Calculated properties

We ran HSE06 on In<sub>4</sub>SiO<sub>8</sub> in C2/m (at 8 gigapascals) and found that its theoretical band gap is 3.03 eV.

We ran LDA on MgHg<sub>2</sub>Zn<sub>2</sub>S<sub>5</sub> in C222<sub>1</sub> and found that its mean electron effective mass is 0.12 electron masses.

When C<sub>5</sub>FeO<sub>5</sub> in C2/c (+2% equibiaxial strain in (001)) is calculated with r2SCAN+D3(BJ) (remark: doubtful: two programs disagree under rVV10), the mean electron effective mass is 3.90 electron masses.

When Mg<sub>2</sub>Pt<sub>2</sub>ZnIn in P-4m2 is calculated with PBEsol, the elastic constant C33 is 116.2 GPa, the elastic constant C44 is 11.13 GPa, the Poisson's ratio (Hill average) is 0.418, the longitudinal speed of sound in a polycrystal is 3.589 km/s, the transverse speed of sound in a polycrystal is 1.349 km/s and the elastic Debye temperature is 169.0 K.

When silver aluminium sulfide in P3m1 (-1% [11-20] uniaxial strain) is calculated with PBEsol, the theoretical smallest direct gap is 1.842 eV. In experiments on unstrained AgAlS2 (chalcopyrite, I-42d), the band gap is 3.13 eV.

When BaCuBiS<sub>3</sub> in P2<sub>1</sub>/m ([010] axis strained by +1.5%, remaining dimensions unchanged) is calculated with AM05, the theoretical smallest direct gap is 0.840 eV.

When BaCaNH in P6<sub>3</sub>mc (-1.2% [0001] uniaxial strain) is calculated with r2SCAN, the mean electron effective mass is 2.54 electron masses.

When HSbTe2 in C2/m is calculated with rev-vdW-DF2 (remark: without LO-TO splitting), the highest zone-center phonon frequency is 1897 cm⁻¹.

When Li<sub>2</sub>MnZrSe<sub>4</sub> in P2/m (↑↓↑↓ spin stacking of (001) planes) is calculated with r2SCAN, the volume is 20.5 Å³ per atom.

We ran PET-OMat-S (machine-learned potential) on ScNb2Al4 in I4/mmm and found that its bulk modulus is 107 GPa.

We ran HSE06 on Ti<sub>5</sub>C<sub>2</sub>N<sub>3</sub> in Immm (+1.5% equibiaxial strain in (001)) and found that its density of states within about 0.2 eV of the Fermi level is 0.277 states/eV per atom, its energy relative to the unstrained cell is 8.595 meV/atom and its mean in-plane stress, positive in tension is 9.416 GPa.

When Ge10SSeTe8 in C2/m is calculated with PBEsol, the density is 6.278 g/cm³, the mean distance to the nearest neighbour is 2.839 Å, the lattice constant a is 29.29 Å, the lattice constant b is 4.117 Å, the lattice constant c is 8.233 Å and the β of the conventional cell is 98.08 °.

When Nb<sub>2</sub>Fe<sub>2</sub>In in P4/mbm is calculated with r2SCAN, the volume is 15.4 Å³ per atom.

We ran r2SCAN+D3(BJ)-ATM on C3H9ClSi in P21/m and found that its volume is 11.0 Å³ per atom. In the lab, it shows a volume of 11.72 Å³/atom (157 K, diffraction).

We ran r2SCAN on NiAs-type magnesium sulphide in P6<sub>3</sub>/mmc and found that its volume is 17.7 Å³ per atom. In experiments on MgS (Fm-3m), the volume is 17.61 Å³/atom (diffraction).

We ran r2SCAN on Pb3Mg2S5 in C2/m and found that its formation energy is -0.99 eV per atom.

We ran r2SCAN on CdAsP in C2 (at 1 GPa) and found that its volume is 21.1 Å³ per atom.

We ran r2SCAN on CuIr<sub>7</sub> in Fm-3m and found that its volume is 14.0 Å³ per atom.

When Pb<sub>2</sub>Mg<sub>2</sub>SSe<sub>3</sub> in P3m1 is calculated with PBEsol, the volume is 30.3 Å³ per atom.

We ran PBEsol on Pd<sub>2</sub>P in Cmc2<sub>1</sub> and found that its elastic Debye temperature is 275.5 K.

When CdHgZnS3 in P3m1 is calculated with GW (G0W0 from LDA), the theoretical smallest direct gap is 1.170 eV.

When PSF3 in Pmn21 (at 2 GPa) is calculated with r2SCAN+D3(BJ), the volume is 15.6 Å³ per atom.

We ran HSE06 on Co<sub>2</sub>WSi<sub>3</sub> in P-4m2 (-0.8% equibiaxial strain in (001)) and found that its theoretical smallest direct gap is 0.805 eV, its energy relative to the unstrained cell is 2.236 meV/atom and its mean in-plane stress, positive in tension is -3.277 GPa.

We ran PBEsol on BaSr<sub>4</sub>Y<sub>4</sub> in I4/mmm and found that its bulk modulus is 21 GPa.